First-principles data

Zr₂TiVTe₈ (zirconium titanium vanadium telluride) (C2/m)
functional: rev-vdW-DF2
formation enthalpy: -0.69 eV per atom

Sn₂S₃Te (P3m1), neutral S monovacancy (site 5 of 6), 48-atom cell, from the pure elements
functional: r²SCAN+D3(BJ)
formation enthalpy: 2.03 eV

IrPdCo₂Si₂ (iridium palladium cobalt silicide) (P4mm)
functional: DFT (LDA)
calculated VBM–CBM gap: 0.00 eV

Co-Pd-Ni compound Co₃Pd₂Ni₅ (Cm), neutral Pd monovacancy (next to 2 Co, 6 Ni and 5 Pd), 30-atom cell, from the pure elements
functional: DFT (r2SCAN)
formation enthalpy: 1.50 eV

MoCoP (molybdenum cobalt phosphide) (Pnma), neutral Co monovacancy, 24-atom cell, from the pure elements
functional: DFT (r2SCAN)
formation enthalpy: 1.17 eV

Cu₃AgCd₂Si₂Te₈ (C2)
functional: WC
remark: doubtful: it includes the strain energy of another functional's geometry
formation enthalpy: -0.03 eV per atom

SrZnO₂ (strontium zinc oxide) (P3₁21)
functional: r²SCAN+D3(BJ)
hole effective mass (harmonic mean over directions): 2.520 m_0

Ti₃SnC (titanium tin carbide) (C2/m), Ta dopant on a Ti site (site 2 of 2), 1 in 18
functional: hybrid DFT (HSE06)
substitution energy E_sub: 0.77 eV

rhombohedral Bi₂Te₃ (R-3m), As dopant on a Te site (3-fold site), 1 in 21
functional: r²SCAN+D3(BJ)
calculated widest band gap in the vicinity of the Fermi level: 0.640 eV
calculated gap between the highest occupied and lowest unoccupied levels: 0.000 eV
experiment: undoped Bi2Te3 (rhombohedral tetradymite, R-3m): band gap 0.17 eV

Ni-In-Bi compound Ni₂In₂Bi (P3m1), (11-20) face, 8.8 Å film
functional: hybrid DFT (HSE06)
remark: doubtful: it includes the strain energy of another functional's geometry
surface energy σ: 0.67 J/m^2

Ti-Nb-Pt compound Ti₄Nb₃Pt₂ (P-3m1), neutral H interstitial defect, 36-atom cell
functional: DFT (r2SCAN)
largest atomic shift in the host crystal: 0.078 Å

Fe3B4 (Immm), (010) surface, 7.4 Å film
functional: DFT (r2SCAN)
calculated VBM–CBM gap: 0.00 eV

MgCN₂ (11-20) (R-3m), 8.2 Å film
functional: hybrid DFT (HSE06)
calculated min. direct gap: 4.554 eV

Fe-Ir compound FeIr₂ (C2/m)
functional: HSE12s
remark: not the ground state
total magnetic moment per atom: 1.44 Bohr magnetons per atom

Hf-Rh-Sn compound HfRh₆Sn (P4/mmm), Pb dopant on a Sn site, 1 in 4
functional: DFT-PBEsol
substitution energy E_sub: 1.29 eV

NaAlSe2 (C2/m), (001) surface, 11.3 Å film
functional: HISS
calculated min. direct gap: 4.095 eV

Mg-Ti compound MgTi (P4/nmm), Sn dopant on a Mg site, 1 in 18
functional: r²SCAN+rVV10
DOS near EF (about ±0.4 eV): 0.659 states/eV per atom

rock-salt LiI (110), 4.2 Å film
functional: sX-LDA
calculated VBM–CBM gap: 4.38 eV
experiment: bulk LiI (rock salt, Fm-3m): band gap 6.1 eV (mostly low-temperature values)

SrMg6La5 (Immm), (001) surface, 8.4 Å film
functional: PET-MAD-S 1.6 (machine-learned potential)
surface energy σ: 0.82 J/m^2

Sn₃O₄ (tin oxide) (P2₁/c), Se dopant on a Sn site (6-fold site), 1 in 12
functional: r²SCAN+rVV10
substitution energy E_sub: 5.31 eV

Sr₄SnP (strontium tin phosphide) (P4/mmm)
functional: DFT (r2SCAN)
unit-cell parameter a: 5.392 Å
c: 7.644 Å
calculated density: 3.736 g cm⁻³
mean nearest-neighbour (NN) spacing: 3.263 Å
shortest interatomic distance d_min: 3.242 Å

Ca-In-Bi compound Ca₂InBi₅ (I4/mmm), neutral Ca-on-Bi antisite (next to 6 Bi, 4 Ca and 2 In), 32-atom cell
functional: DFT (LDA)
DOS near EF (about ±0.4 eV): 0.519 states/eV per atom

AsP5 (Cm), sheet, 3 layers
functional: r²SCAN+rVV10
hole effective mass (harmonic mean over directions): 0.332 m_0

MnNi3S4 (P-43m), Ag substituting for Mn, 1 in 4
functional: r²SCAN+rVV10
remark: doubtful
DOS near EF (about ±0.4 eV): 0.728 states/eV per atom
spin polarization ratio near the Fermi energy: 21.74 %
net μ_spin per cell: 1.035 Bohr magnetons
maximum spin magnetic moment on a single atom: 1.776 Bohr magnetons